Computed values

r2SCAN gives orthorhombic ordered In$_{0.6}$Ga$_{0.4}$P$_{0.4}$As$_{0.6}$ (space group Imm2, no. 44) a theoretical largest spacing between adjacent energy levels near the Fermi level of 0.620 eV and a theoretical energy separation between the highest filled and lowest empty states of 0.620 eV.
HSE06 predicts that Ga3AlNAs3 (space group Pmm2) has a theoretical largest spacing between adjacent energy levels near the Fermi level of 0.633 eV and a theoretical energy separation between the highest filled and lowest empty states of 0.633 eV.
HSE06 gives Te substituting for P in a sheet of RhPCl2 (1 in 9) a theoretical largest spacing between adjacent energy levels near the Fermi level of 1.347 eV, a theoretical energy separation between the highest filled and lowest empty states of 1.028 eV, a cell spin magnetic moment of 1 μ_B and a maximum site-projected spin moment of 0.327 μ_B.
HSE06 predicts that a Ta substitutional on Zr in monoclinic zirconium molybdate (space group C2/m, no. 12) (sublattice concentration 1/4) has a theoretical largest spacing between adjacent energy levels near the Fermi level of 4.039 eV and a theoretical energy separation between the highest filled and lowest empty states of 0.000 eV.
Measurements on undoped CuCNS (beta, hexagonal (rhombohedral), R3m) find a band gap of 3.6 eV (powder, UV-visible absorption). WC predicts that a Nb substitutional on Cu in beta-CuCNS (space group R3m, no. 160) (sublattice concentration 1/8) has a theoretical largest spacing between adjacent energy levels near the Fermi level of 1.131 eV and a theoretical energy separation between the highest filled and lowest empty states of 0.461 eV.
r2SCAN predicts that a Mn substitutional on Mg (3-fold site) in hexagonal magnesium boron nitride (sublattice concentration 1/24) has a theoretical largest spacing between adjacent energy levels near the Fermi level of 0.869 eV and a theoretical energy separation between the highest filled and lowest empty states of 0.247 eV.
HSE06 gives a Te substitutional on Ge (site 2 of 3) in calcium metagermanate wollastonite (space group P$\bar{1}$, no. 2) (sublattice concentration 1/6) a theoretical largest spacing between adjacent energy levels near the Fermi level of 4.447 eV and a theoretical energy separation between the highest filled and lowest empty states of 4.447 eV.
HSE06 predicts that tetragonal BaCa$_{2}$Ti$_{2}$H$_{14}$ (space group I4/mmm, no. 139) has a theoretical largest spacing between adjacent energy levels near the Fermi level of 2.344 eV and a theoretical energy separation between the highest filled and lowest empty states of 2.344 eV.
HSE06 gives a Te substitutional on Se (site 2 of 3) in monoclinic Ba$_{6}$SSe$_{5}$ (space group C2/m, no. 12) (sublattice concentration 1/15) a theoretical largest spacing between adjacent energy levels near the Fermi level of 2.762 eV and a theoretical energy separation between the highest filled and lowest empty states of 2.762 eV.
HSE06 gives Ba substituting for Cs (18-fold site) in Cs2PdBi2 (space group C2/c) (1 in 12) a theoretical largest spacing between adjacent energy levels near the Fermi level of 0.855 eV and a theoretical energy separation between the highest filled and lowest empty states of 0.000 eV.
HSE06 predicts that a Ca substitutional on Y in YAP (yttrium orthoaluminate) (sublattice concentration 1/8) has a theoretical largest spacing between adjacent energy levels near the Fermi level of 7.154 eV, a theoretical energy separation between the highest filled and lowest empty states of 0.000 eV, a cell spin magnetic moment of 1 μ_B and a maximum site-projected spin moment of 0.165 μ_B.
r²SCAN+D3(BJ)-ATM gives monoclinic N$_{5}$S$_{5}$Cl (space group C2/c, no. 15) a theoretical largest spacing between adjacent energy levels near the Fermi level of 1.503 eV and a theoretical energy separation between the highest filled and lowest empty states of 1.503 eV.
M06-SX predicts that Cd6ZnSe3Te4 (space group P1) has a theoretical largest spacing between adjacent energy levels near the Fermi level of 1.414 eV and a theoretical energy separation between the highest filled and lowest empty states of 1.414 eV.
TM gives a neutral S vacancy defect (2-fold site) in orthorhombic TlPS$_{3}$ (space group Immm, no. 71) (40-atom supercell) a theoretical largest spacing between adjacent energy levels near the Fermi level of 1.951 eV and a theoretical energy separation between the highest filled and lowest empty states of 1.951 eV.
HISS predicts that Na2H6N4C4O5F (space group Cm) (close pair) has a theoretical largest spacing between adjacent energy levels near the Fermi level of 3.747 eV and a theoretical energy separation between the highest filled and lowest empty states of 3.747 eV.
N12-SX gives rhombohedral MgIn$_{2}$HfO$_{6}$ (space group R3, no. 146) a theoretical largest spacing between adjacent energy levels near the Fermi level of 4.356 eV and a theoretical energy separation between the highest filled and lowest empty states of 4.356 eV.